Bi2RuFeO6 (bismuth ruthenium iron oxide) (space group R3, No. 146) | DFT (r2SCAN) | net spin moment: 0.48 μB per atom
Zr4CrN5 (zirconium chromium nitride) (space group I4/m, No. 87) | DFT-PBEsol | net spin moment: 0.27 μB per atom
Mn-Au compound MnAu (space group Pm-3m, No. 221) | DFT-PBEsol (remark: not the ground state) | net spin moment: 2.02 μB per atom
Ba2HfMnO6 (barium hafnium manganese oxide) (space group P4/mmm, No. 123) | r²SCAN+rVV10 (remark: not the ground state) | net spin moment: 0.30 μB per atom
IrCo3 (space group Pmm2) | WC | net spin moment: 1.13 μB per atom
Mn3CrGeO7 (space group P63) | DFT (r2SCAN) | net spin moment: 1.42 μB per atom
MgFeO2 (magnesium iron oxide) (space group Pmmm, No. 47), -0.5% biaxial strain in the (001) plane | DFT (r2SCAN) | net spin moment: 0.00 μB per atom
ZnCr2S4 (zinc chromium sulfide) (space group Fd-3m, No. 227), on the lattice of CdCr2S4 | PW91 | net spin moment: 0.86 μB per atom [measured: unstrained ZnCr2S4 (Fd-3m): saturation moment per atom = 0.8571 μB (single crystal, in a saturating field, 1.5 K, pulsed-field magnetisation)]
FePt2Ni (space group P4/mmm) | TPSS | net spin moment: 1.23 μB per atom
TiVO3 (space group R-3), +2% biaxial strain in the (0001) plane | DFT-PBE (remark: not the ground state) | net spin moment: 0.30 μB per atom
SnGeRhVTe6, freestanding sheet, +4.8% biaxial strain in its plane | hybrid DFT (HSE06) | net spin moment: 0.20 μB per atom
Cu2CdSnO4 (copper cadmium tin oxide) (space group P-3m1, No. 164), +3.6% biaxial strain in the (0001) plane, other dimensions held | DFT-PBEsol (remark: doubtful) | net spin moment: 0.08 μB per atom
PdNi6 (space group R-3), +0.75% shear strain between [1-100] and [0001] | DFT-PBE | net spin moment: 0.61 μB per atom
Ni-Cu compound Ni3Cu4 (space group C2/m, No. 12), +1.5% uniaxial strain along [010], other dimensions held | DFT-PBE | net spin moment: 0.05 μB per atom
GdScO3 (space group P3m1) | WC | net spin moment: 1.40 μB per atom
Cr2Pd3C (chromium palladium carbide) (space group P4332, No. 212) | DFT-PBE | net spin moment: 0.00 μB per atom
Co2Pt2VGe (cobalt platinum vanadium germanide) (space group P-6m2, No. 187) | DFT-PBEsol (remark: doubtful) | net spin moment: 0.30 μB per atom
Ti-In compound TiIn (space group Pm-3m, No. 221), on the lattice of HfIn | AM05 | net spin moment: 0.28 μB per atom
MnTe (manganese telluride) (space group P63/mmc, No. 194), +3% biaxial strain in the (11-20) plane, other dimensions held | DFT (r2SCAN) | net spin moment: 0.00 μB per atom
Co-Ni-Al compound CoNiAl2 (space group P2/m, No. 10), -1.5% biaxial strain in the (010) plane | DFT-PBEsol | net spin moment: 0.13 μB per atom
CrAlO2Cl2 (space group Pmm2), +3% uniaxial strain along [010], other dimensions held | rev-vdW-DF2 | net spin moment: 0.50 μB per atom
Ta-Nb-Co compound TaNbCo4 (space group P-6m2, No. 187) | DFT-PBE (remark: doubtful) | net spin moment: 0.03 μB per atom
FeBr3 (iron bromide) (space group R-3, No. 148) | DFT (LDA) (remark: not the ground state) | net spin moment: 1.19 μB per atom
Rb2Fe3SnF12 (space group R-3m) | PBE+U | net spin moment: 0.22 μB per atom
Pr2CoTiO6 (praseodymium cobalt titanium oxide) (space group Fm-3m, No. 225) | rev-vdW-DF2+U | net spin moment: 0.49 μB per atom
Cu2MnGaSe4 (copper manganese gallium selenide) (space group I-4, No. 82), -0.8% biaxial strain in the (001) plane | DFT-PBE | net spin moment: 0.50 μB per atom
Cr2O3 (chromium oxide) (space group R-3c, No. 167), +0.5% biaxial strain in the (11-20) plane | DFT-PBEsol | net spin moment: 0.00 μB per atom
NiIn2O4 (nickel indium oxide) (space group I4/mmm, No. 139), on the lattice of NiY2O4 | DFT-PBEsol | net spin moment: 0.08 μB per atom
SrFe2P4O14 (space group P-1, No. 2), spins ferromagnetic | SCAN | net spin moment: 0.48 μB per atom
Ga2MnSi (gallium manganese silicide) (space group Fm-3m, No. 225) | DFT-PBE (remark: not the ground state) | net spin moment: 0.89 μB per atom
CoZnTe2 (cobalt zinc telluride) (space group P-4m2, No. 115) | hybrid DFT (HSE06) | net spin moment: 0.00 μB per atom
Cr-Ga compound CrGa4 (space group Immm, No. 71) | DFT-PBEsol (remark: not the ground state) | net spin moment: 0.37 μB per atom